Calculated properties

[GLLB-SC] C1 Ca1 N2 (R-3m): hole mass (harmonic mean over directions) = 0.994 m_e
[DFT-PBEsol] InAlN2 (P3m1) (remark: without LO-TO splitting): highest zone-center phonon = 707 cm-1
[DFT (LDA)] Mo1 P1 (P-6m2), +0.75% uniaxial strain along [1-100]: calculated band gap = 0.00 eV [experiment: unstrained Mo1 P1 (P-6m2): band gap = 0 eV (a metal, no gap)]
[DFT-PBEsol] HfP2 (P6/mmm): volume = 15.6 Å³/atom
[DFT-PBE] zinc-blende AlP (F-43m): calculated smallest direct gap = 3.227 eV [experiment: smallest direct gap = 3.63 eV (zincblende, at zone centre, extrapolated to 0 K)]
[PBE0@PBE] B2NP (P-4m2), -1.5% biaxial strain in the (001) plane: calculated smallest direct gap = 2.765 eV
[DFT-r2SCAN] beta-cristobalite SiO₂ (I-42d), +2% uniaxial strain along [001]: electron effective mass = 0.54 m_e [experiment: SiO2 (amorphous): electron mass = 0.5 m_e (film, tunnelling effective mass, thermally grown thin oxide, Fowler-Nordheim tunnelling)]
[PW91] Cr (Im-3m): density of states within about 0.2 eV of the Fermi level = 0.684 states/eV per atom, mean Fermi velocity = 5.461 10⁵ m/s
[PBE0] ordered Ga₀.₅Al₀.₅Sb (P-4m2), +2.25% biaxial strain in the (001) plane, other dimensions held (remark: doubtful): calculated smallest direct gap = 1.455 eV
[revTPSS] half-Heusler TiCoSb (F-43m): volume = 16.4 Å³/atom
[DFT-PBEsol] As4 B3 Ga1 (P-43m): calculated band gap = 0.39 eV
[WC] ordered AlP₀.₅Sb₀.₅ (P-4m2), +0.75% uniaxial strain along [001]: hole mass (harmonic mean over directions) = 0.234 m_e